First-principles data

Ag4SnSe5 in P2_1/c, monoclinic | HSE06 | theoretical band gap: 0.63 eV
Y16Al15TiO48 in P-1, triclinic | r2SCAN0 | theoretical band gap: 4.09 eV
Al2Sn2O7 in C2/c, monoclinic | HSE06 | cell volume per atom: 12.9 Å³/atom
RhAs2 in P21/c, (100) surface | HSE06, as a correction to r2SCAN+rVV10 | HSE06 E_vac − E_VBM at the most stable surface: 5.21 eV | electron affinity (EA) from the HSE06 hybrid functional: 4.50 eV
Ca3Bi2O in Pbam, (111) surface | r2SCAN | γ_surf: 0.59 J/m²
dititanium carbide in P4_2/mnm, tetragonal | r2SCAN (remark: with most of the surface rearranged) | area-averaged γ of the equilibrium crystal shape (ECS): 2.50 J/m² | dominant facet family's share of the equilibrium crystal shape (ECS) area: 51 % | flatness of the equilibrium crystal shape: 1 | elongation of the equilibrium morphology: 1.2 | sphericity of the equilibrium crystal shape: 0.95 | nanoparticle formation energy (size 5 nm): -0.472 eV/atom
BiTiNbO6 in Pna21 | r2SCAN+rVV10 | magnetic moment: 0.00 Bohr magnetons per atom
BaGe2P2 in P4_2mc, tetragonal | r2SCAN+rVV10 | cell volume per atom: 24.6 Å³/atom [measured: volume 24.66 Å³/atom (diffraction)]
cubic perovskite BaNpO3 | r2SCAN+rVV10 | largest atomic magnetic moment: 2.55 μ_B | net magnetization: 0.00 T
Sr2AlO3F in P4/nmm, tetragonal | HSE06 | theoretical E_g (direct): 5.92 eV
GdYCu4 in Imm2, orthorhombic | r2SCAN | largest atomic magnetic moment: 7.12 μ_B | net magnetization: 0.00 T | absolute DOS spin polarization at E_F: 0.00 % | min(E_non-FM) − E_FM: -4 meV per magnetic atom
Hf2NbC3 in P-3m1, trigonal | r2SCAN+rVV10 | cell volume per atom: 12.0 Å³/atom
tin(II) oxide (001) in Cmce, orthorhombic | r2SCAN+rVV10 | depth of the conduction band minimum below the vacuum level in semilocal DFT: 3.58 eV | semilocal ionisation potential IP = E_vac − E_V: 5.04 eV [measured: SnO (P4/nmm): electron affinity 3.8 eV (printed film about 4 nm thick, UPS), ionisation energy 4.65 eV (film, p-type, measured in air, photoelectron spectroscopy in air)]
Th2Al3Si in P6/mmm, hexagonal | r2SCAN | cell volume per atom: 22.5 Å³/atom
Cs2S2O6 in P63mc | r2SCAN+rVV10 | cell volume per atom: 19.2 Å³/atom [measured: volume 20.19 Å³/atom (diffraction)]
LiHf7N8 in Fm-3m, cubic | r2SCAN | K_0: 255 GPa
BiAuO2 in P2_1/m, monoclinic | a fit to the RPA's screening (on r2SCAN's bands) | screening parameter μ: 1.31 Å⁻¹
TiRe3 in Immm | r2SCAN | formation energy from the elements: -0.28 eV/atom
Pd3Bi2Te2 in C2/m, (001) surface | r2SCAN | γ_surf: 0.22 J/m²
Pb15CdO16 in Cm, monoclinic | HSE06+D3 | cell volume per atom: 18.4 Å³/atom
W31In in Fm-3m, (110) surface | r2SCAN | γ_surf: 3.36 J/m²
CaYRh2 in P4/mmm, tetragonal | r2SCAN+rVV10 | magnetic moment: 0.00 Bohr magnetons per atom
YCu6Si2 in I4/mmm, tetragonal | r2SCAN | formation energy from the elements: -0.32 eV/atom
GdPt5Sb (01-15) in R-3, rhombohedral | r2SCAN | γ_surf: 1.44 J/m²
L10 CoPt in P4/mmm, double counting: fixed, kelvin: 600 | r2SCAN+DMFT at 600 K with a fixed double counting | DMFT magnetic-ion character of the band-edge states (lesser of the two edge values, 0 if there is no gap or a broad band defines it): 0.00 %
Sr3Fe2O5 in Immm, orthorhombic | r2SCAN+rVV10 | largest atomic magnetic moment: 3.29 μ_B | net magnetization: 0.00 T | min(E_non-FM) − E_FM: -114 meV per magnetic atom [measured: ordered moment 2.76 μB (for Fe, 1.4 K, neutron powder diffraction)]
Cu2VO3(AsO4) in Cm, monoclinic | r2SCAN+U+rVV10 | ρ_calc: 4.50 g/cm³ | decomposition energy (negative if stable): 21 meV per atom
Ta3W2 in I4/mmm | r2SCAN | elongation of the equilibrium morphology: 1 | flatness of the equilibrium crystal shape: 1.081 | area-averaged γ of the equilibrium crystal shape (ECS): 3.02 J/m² | nanoparticle formation energy (size 5 nm): 0.322 eV/atom | sphericity of the equilibrium crystal shape: 0.95
Al5Sb3Te3 in Pmm2 | a fit to the RPA's screening (on r2SCAN's bands) | screening parameter μ: 1.13 Å⁻¹
Cu2GaAlTe4 in I-4, tetragonal | r2SCAN+rVV10 | formation energy from the elements: -0.36 eV/atom
Hg2SnSiP4 in I-4 | HSE06 | cell volume per atom: 23.1 Å³/atom
MnCr2O4 in Fd-3m, neutral O vacancy | r2SCAN+U | M_tot(with vacancy) − M_tot(pristine): 0.00 μ_B